In experiments on unstrained GaAs0.6P0.4 (alloy, F-43m), the band gap is 1.91 eV (300 K). We ran PBE0 on Ga5P2As3 (I-4m2) (on the lattice of In5P2As3) and found that its calculated direct gap E_g,dir is 0.436 eV.
When Mo₂VC (P6₃/mmc, No. 194) is calculated with r2SCAN+D3(BJ), the volume per atom is 13.0 Å3/atom.
We ran HSE06 on MgCoNi₂C (P4/mmm, No. 123) and found that its density of electronic states g(E) within roughly 0.2 eV on either side of the Fermi level is 0.245 states/eV per atom.
When Tl₆WO₁₂ (R3̄, No. 148) is calculated with r2SCAN+D3(BJ)-ATM (remark: doubtful), the average electronic part of the relative permittivity is 7.001 and the polarization-averaged long-wavelength refractive index is 2.646.
When TiV₂C₂ (R3̄m, No. 166) is calculated with HSE06, the volume per atom is 10.3 Å3/atom.
When CaBi₂HfO₆ (R3, No. 146) (-3.6% (0001) biaxial strain) is calculated with MACE-MPA-0 (machine-learned potential), the energy relative to the unstrained structure is 29.00 meV/atom and the mean in-plane normal stress in the tension-positive convention is -8.411 GPa.
When phosphorus(V) fluoride (P6₃/mmc, No. 194) (at 1 GPa) is calculated with PET-MAD-S 1.6+D3(BJ) (machine-learned potential) (remark: without LO-TO splitting), the maximum zone-center phonon frequency (no LO-TO splitting) is 999 cm-1.
When LaNiAgGa (R3m, No. 160) is calculated with SevenNet-0 (machine-learned potential), the frequency of the lowest Γ-point optical mode (negative values denote imaginary frequencies) is 76.16 cm-1.
When ScPt₂Sn (P4/mmm, No. 123) is calculated with r2SCAN, the basal-plane resistivity scaling figure of merit (ρ_0λ) is 13.65 10⁻¹⁶ Ω m² and the out-of-plane (c-axis) ρλ product is 7.276 10⁻¹⁶ Ω m².
When YFeOSe₂ (C2/m, No. 12) is calculated with SevenNet-0 (machine-learned potential), the compression modulus is 90 GPa.
When HgZn7S6Se2 (P3m1) is calculated with r2SCAN, the volume per atom is 21.1 Å3/atom.
When Zr₄RuCu (Cmmm, No. 65) (biaxially strained by +1% in the (100) plane, cell otherwise fixed) is calculated with r2SCAN, the density of electronic states g(E) within roughly 0.2 eV on either side of the Fermi level is 0.610 states/eV per atom, the energy relative to the unstrained structure is 3.404 meV/atom and the mean in-plane normal stress in the tension-positive convention is 2.790 GPa.
When Ca2AuN (R-3m) is calculated with PBEsol+D3(BJ), the formation enthalpy is -0.99 eV atom⁻¹.
Measurements on HfGeO4 (I41/a) find a volume of 10.34 Å³/atom (diffraction). When hafnium germanate (Pmmm, No. 47) is calculated with PET-OMAD-S (machine-learned potential), the volume per atom is 11.0 Å3/atom.
We ran PBEsol on WPt₂Cu (P4/mmm, No. 123) and found that its elastic stiffness c13 is 204.7 GPa, its elastic stiffness c33 is 334.1 GPa, its elastic stiffness c44 is 146.0 GPa, its Drude plasma energy ħω_p averaged over directions is 5.916 eV, its Drude ħω_p (ab-plane component) is 6.118 eV and its c-axis unscreened plasma energy is 5.490 eV.
When CsBC (P6̄m2, No. 187) is calculated with r2SCAN, the elastic stiffness c33 is 204.1 GPa, the elastic stiffness c44 is 39.87 GPa, the Voigt-Reuss-Hill Poisson ratio ν_VRH is 0.214, the longitudinal wave speed c_L in a polycrystal is 6.075 km/s, the transverse elastic wave velocity in the polycrystal is 3.664 km/s and the elastic Debye temperature θ_D is 487.5 K.
We ran PBEsol on Nb2W2CN (I-4m2) (remark: without LO-TO splitting) and found that its maximum zone-center phonon frequency (no LO-TO splitting) is 703 cm-1.
When BaLaCu₂Bi₂ (P3̄m1, No. 164) is calculated with optPBE-vdW, the formation enthalpy is -0.61 eV atom⁻¹.
We ran PBEsol0+SOC on BeZn₄Te₅ (I4̄m2, No. 119) and found that its calculated bandgap is 2.81 eV.
When WVC2 (R-3m) (on the lattice of WTiC2) is calculated with vdW-DF3-opt1, the density of electronic states g(E) within roughly 0.2 eV on either side of the Fermi level is 0.572 states/eV per atom and the avg. Fermi velocity v_F is 5.300 10⁵ m/s.
When Ag₂CuTaTe₄ (P4̄2m, No. 111) (at 6 GPa) is calculated with r2SCAN, the lattice parameter a is 6.030 Å, the c is 5.741 Å, the mass per unit volume is 7.721 g/cc, the mean nearest-neighbour (NN) spacing is 2.571 Å, the minimum distance from Te to its nearest neighbors is 2.505 Å and the distance from Te to its farthest first-shell neighbor is 2.698 Å.
When PbZn4Se2Te3 (R3m) is calculated with PBEsol+D3(BJ) (remark: doubtful), the electron band mass is 0.70 mₑ.
We ran PET-OMat-S (machine-learned potential) on Al₂B₂AsP₃ (Pm, No. 6) and found that its Voigt–Reuss–Hill shear modulus is 63.86 GPa, its modulus of elasticity (Hill average) is 159.0 GPa, its maximum zone-centre phonon frequency ω_max of the modelled cell is 683.8 cm-1, its energy of mixing ΔE_mix (reference states: AlBP₂ and AlBAs₂, both in space group Pmn21) is -17.48 meV/atom, its Voigt-Reuss-Hill Poisson ratio ν_VRH is 0.245 and its H_V (empirical estimate) is 9.643 GPa.
We ran PBEsol on NaLiTeO₄ (I4̄, No. 82) and found that its frequency of the lowest Γ-point optical mode (negative values denote imaginary frequencies) is 135.2 cm-1, its average electronic part of the relative permittivity is 2.612, its polarization-averaged long-wavelength refractive index is 1.616 and its Δn (n_e − n_o) is 0.032.